First-principles data

compound; space group; theory; V/N [A^3/atom]; experiment
InGa3Al2N3AsP2; P1; PET-OMat-S (machine-learned potential); 17; -
MgZn2SSe2; Imm2; r2SCAN+D3(BJ)-ATM; 22; -
In3Bi3TeSe5; Cm; HSE06; 31; -
Ti6Ru4CuRh; I4/mmm; SOGGA; 14; -
MnFe3Au8Zn4; Pm-3m; MACE-MPA-0 (machine-learned potential); 16; -
Rh3Ag4; I4/mmm; r²SCAN; 16; -
GaAl7Sb4As4; Pmm2; PBEsol; 26; -
Sn2ZnO3; Pmmn; LDA; 17; -
ZrTaC; P2/m; HSEsol; 15; -
AuZn5; P21/m; r²SCAN; 15; -
HfTi3Pd2; P4mm; r²SCAN; 17; -
Y2Ru3Ni; R-3m; r²SCAN; 17; -
SiN; Pnnm; HSE06; 12; -
rock salt BaTe; -; r2SCAN+rVV10; 43; volume = 42.62 Å³/atom (diffraction)
MnCo2PtNi4; P-4m2; PET-OMat-S (machine-learned potential); 12; -
KCrS2; P-3m1; HSE06; 21; KCrS2 (R-3m): volume = 19.99 Å³/atom (diffraction)
Cs2PdHgCl6; I4/mmm; HSE06; 32; volume = 30.03 Å³/atom (diffraction)
Cu3Al4; R-3m; r²SCAN; 14; -
BaTiF6; Fm-3m; PBEsol; 22; -
Mg2Cd2TeSe3; C2; PBEsol; 29; -
Mn2Fe; C2/m; MEAM (force field); 12; -
HfRh3Ge2; P63/mmc; r²SCAN; 15; -
Sb2Te5; C2/m; SCAN+rVV10; 35; -
BaSrAu4; P6/mmm; r²SCAN; 27; -